DFT results

At the r2SCAN meta-GGA level, Tl2RuCl2Br4 (C2/m) shows a length of lattice vector a of 11.98 Å, a unit-cell parameter b of 7.413 Å, a cell parameter along the c axis of 7.554 Å, a calculated density of 5.694 g cm⁻³, an average distance from each atom to its closest neighbor of 2.626 Å and a lattice angle β of the conventional cell of 128.5 °.
According to r2SCAN meta-GGA, a Zr atom occupying a W lattice site (Zr_{W}) (11-fold site) in WAl4 (Cm) (1 in 9) has a length of lattice vector a of 5.274 Å, a unit-cell parameter b of 17.82 Å, a cell parameter along the c axis of 5.212 Å, an average bond length at the dopant site (11 nearest neighbors) of 2.849 Å and a change in cell volume per atom of 1.527 %.
At the r2SCAN meta-GGA level, TiAl3-type VPt3 shows a length of lattice vector a of 3.862 Å and a cell parameter along the c axis of 7.903 Å. In experiments on it, a = 3.846, c = 7.796 Å.
At the r2SCAN meta-GGA level, Sc3Pd2Zn7 (C2/m) shows a length of lattice vector a of 8.941 Å, a unit-cell parameter b of 5.169 Å and a cell parameter along the c axis of 8.955 Å.
According to r2SCAN meta-GGA, a Sn atom occupying a Bi lattice site (Sn_{Bi}) in Hf3Zr3ZnBi2 (P31m) (1 in 12) has a length of lattice vector a of 7.702 Å, a cell parameter along the c axis of 3.892 Å, an average bond length at the dopant site (9 nearest neighbors) of 3.016 Å and a change in cell volume per atom of -0.219 %.
According to r2SCAN meta-GGA, WPt6Ag (P4/mmm) has a length of lattice vector a of 3.983 Å and a cell parameter along the c axis of 7.785 Å.
At the r2SCAN+D3(BJ) level, P substituting for Se in Ta3WS6Se2 (Imm2) (1 in 4) shows a length of lattice vector a of 3.315 Å, a unit-cell parameter b of 24.37 Å, a cell parameter along the c axis of 5.744 Å, an average bond length at the dopant site (3 nearest neighbors) of 2.441 Å and a change in cell volume per atom of -1.049 %.
At the r2SCAN meta-GGA level, CdHg2Zn3S6 (P3m1) shows a length of lattice vector a of 3.975 Å and a cell parameter along the c axis of 19.83 Å.
According to DFT (PBEsol), FeCo3Pd3 (Imm2) has a length of lattice vector a of 2.641 Å, a unit-cell parameter b of 3.545 Å, a cell parameter along the c axis of 18.73 Å, a calculated density of 10.45 g cm⁻³, an average distance from each atom to its closest neighbor of 2.489 Å and a minimum distance between any two atoms of 2.353 Å.
According to r2SCAN meta-GGA, La substituting for Ba in BaZn2GeSi (I4mm) (1 in 5) has a length of lattice vector a of 4.490 Å, a cell parameter along the c axis of 10.22 Å, an average bond length at the dopant site (18 nearest neighbors) of 3.433 Å and a change in cell volume per atom of -1.834 %.
At the r2SCAN meta-GGA level, a Si atom occupying an As lattice site (Si_{As}) in In7As2Sb5 (C2/m) (1 in 6) shows a length of lattice vector a of 7.182 Å, a unit-cell parameter b of 4.166 Å, a cell parameter along the c axis of 25.03 Å, an average bond length at the dopant site (6 nearest neighbors) of 2.818 Å and a change in cell volume per atom of -0.206 %.
According to r2SCAN meta-GGA, a Pt atom occupying an Ir lattice site (Pt_{Ir}) in IrSn2 (Fm-3m) (1 in 8) has a length of lattice vector a of 6.374 Å, an average bond length at the dopant site (8 nearest neighbors) of 2.793 Å and a change in cell volume per atom of 0.600 %.